DFT results

1. RbTlMnCl4 (#11): r2SCAN+U+rVV10 sizes of spin moments (with spin-orbit coupling, Mn) 4.28 μB
2. KTl2In3Br6 (#12): DFT-HSE06 theoretical least direct gap 2.39 eV, theoretical band gap with spin-orbit coupling 2.26 eV, theoretical least direct gap with spin-orbit coupling 2.27 eV
3. ScTc2O8Cl (#164): DFT-r2SCAN mean Bader basin volume (Sc) 9.1 Å³, mean Bader basin volume (Tc) 11.2 Å³, mean Bader basin volume (O) 16.6 Å³, mean Bader basin volume (Cl) 28.2 Å³
4. Y2P (#166): r2SCAN+rVV10 (remark: metallic, and in good metals electrons carry most of the heat) bulk over shear modulus 1.91, longitudinal sound speed 4.85 km/s, transverse sound speed 2.69 km/s, mean sound speed 3.00 km/s, Debye temperature 296 K, minimum lattice thermal conductivity 0.63 W/(m K)
5. ThPa3O8 (#166): DFT-r2SCAN resistivity times mean free path along worst axis 432 ×10⁻¹⁶ Ω m², spin polarisation of current 100 %
6. ZrSnTe (I4/mmm): DFT-r2SCAN electrons per atom (filled shells, Zr 4d) 3.0, band centre from the Fermi level (filled shells, Zr 4d) -3.09 eV, electrons per atom (filled shells, Sn 5s) 1.3, band centre from the Fermi level (filled shells, Sn 5s) -8.26 eV, electrons per atom (filled shells, Sn 5p) 2.8, band centre from the Fermi level (filled shells, Sn 5p) -3.77 eV
7. La6N5 (#12): DFT-r2SCAN elastic constant (C46) 1.2 GPa
8. CaPu2Te4 (#122): r2SCAN+rVV10 volume 30 Å³ per atom
9. AcRePO (#129): DFT-r2SCAN absorption of a small sphere in water (400 to 700 nm) 15 μm²/μm³, absorption of a small sphere in water (700 to 1350 nm) 8.7 μm²/μm³
10. HfTiV2Ge2 (I4mm): DFT-r2SCAN sizes of spin moments (with spin-orbit coupling, V) 0.96 μB
11. ZnAu2Br4 (#121): r2SCAN+rVV10 formation energy -0.3 eV per atom
12. Fr2AmO3 (#36): DFT-r2SCAN volume 25 Å³ per atom
13. gamma-Li3PO4: DFT-HSE06 theoretical least direct gap 7.87 eV, theoretical band gap with spin-orbit coupling 7.87 eV [measured: band gap 8.0 eV (γ, single crystal), optical gap 8.37 eV (single crystal, 78 K, optical absorption edge at K = 100 cm-1)]
14. PaHfSe4 (#12): r2SCAN+rVV10 mean electron effective mass 0.99 electron masses
15. V2RuGe (#11): DFT-r2SCAN mean interband ε2 from 800 to 2500 nm 38
16. CsCu2NiBr8 (#12): r2SCAN+U+rVV10 magnetisation 0.027 T, spin polarisation at Fermi level -55 %